1. orthorhombic CoPt₃O₆ (#65): r2SCAN bulk modulus B 222 GPa
2. rhombohedral Co₃Al₄ (#166): r2SCAN bulk modulus B 134 GPa
3. tetragonal ZnGaAlTe₄ (#82): r2SCAN bulk modulus B 35 GPa
4. monoclinic Li₄Ni(AsO₄)₂ (#14): r²SCAN+U bulk modulus B 53 GPa
5. tetragonal LaInO (#129): r²SCAN+rVV10 bulk modulus B 60 GPa
6. PbSb2O6-type CaSb2O6 (P-31m): PBEsol bulk modulus B 104 GPa
7. orthorhombic Mg₂ScO₃ (#71): r2SCAN bulk modulus B 163 GPa
8. HP-Bi₂O₃: r²SCAN+rVV10 bulk modulus B 52 GPa; vs experiment: bulk modulus = 32.8 GPa (equation of state from high-pressure diffraction)
9. HoSe2 (P4/nmm): r²SCAN+rVV10 bulk modulus B 88 GPa
10. LaMg5Ga2 (Immm): r2SCAN bulk modulus B 50 GPa
11. orthorhombic LuPt (#62): r2SCAN bulk modulus B 121 GPa
12. Zr23S32 (P1): r2SCAN bulk modulus B 85 GPa
13. Sc2GeO2 (I4/mmm): r²SCAN+rVV10 bulk modulus B 86 GPa
14. rhombohedral Sc₃MgRh₄ (#166): r2SCAN bulk modulus B 144 GPa
15. GdTe3 (Cmcm): r²SCAN+rVV10 bulk modulus B 46 GPa
16. hexagonal Y₄TeSe₃ (#194): r2SCAN bulk modulus B 78 GPa